Within PET-MAD-S 1.6 (machine-learned potential), In2PbBr6 (R3) is found to have a formation energy of -1.09 eV per atom.
Within PBEsol, BCsH4 (F-43m) (remark: without LO-TO splitting) is found to have a highest zone-center phonon frequency of 2321 cm⁻¹. In the lab, BCsH4 (Fm-3m) shows a highest zone-centre phonon of 2287 cm⁻¹ (powder, 295 K, Raman).
CuAu-ordered Ga2PAs (P-4m2) was studied in rMS-RPBEl, where its volume equals 22.0 Å³ per atom.
Within PET-OMat-S (machine-learned potential), Al3Au5 (P4/mmm) is found to have a lowest optical phonon at the zone centre (negative if imaginary) of 22.32 cm⁻¹.
Within PBEsol, AuCl3Na4 (Pm-3m) is found to have a volume of 23.4 Å³ per atom.
fluorite-type Al2Pt (under uniaxial strain of -1.2% in the [111] direction) was studied in rev-vdW-DF2, where its density of states within about 0.2 eV of the Fermi level equals 0.401 states/eV per atom, its mean Fermi velocity equals 9.755 10⁵ m/s, its energy relative to the unstrained cell equals 0.982 meV/atom and its uniaxial stress, positive in tension equals -1.450 GPa.
Within rev-vdW-DF2, AgCuTi2 (P4mm) is found to have a density of states within about 0.4 eV of the Fermi level of 0.640 states/eV per atom.
Ga3Os (P42/mnm) was studied in r2SCAN (remark: without LO-TO splitting), where its highest zone-center phonon frequency equals 308 cm⁻¹.
Within MACE-MPA-0 (machine-learned potential), HfTi2SiO8 (Cmm2) (remark: without LO-TO splitting) is found to have a highest zone-center phonon frequency of 805 cm⁻¹.
BiInO4 (P2/c) (biaxially strained by +3% in the (001) plane) was studied in SOGGA11, where its volume equals 14.2 Å³ per atom.
AlMn3Si2 (Cmmm) (fixed Mn3Ga2Al cell) was studied in PBEsol, where its lowest optical phonon at the zone centre (negative if imaginary) equals 171.7 cm⁻¹.
AgMg2Sc (F-43m) was studied in HSE06, where its elastic constant C44 equals 54.30 GPa, its Poisson's ratio (Hill average) equals 0.269, its longitudinal speed of sound in a polycrystal equals 4.900 km/s, its transverse speed of sound in a polycrystal equals 2.753 km/s and its elastic Debye temperature equals 334.1 K.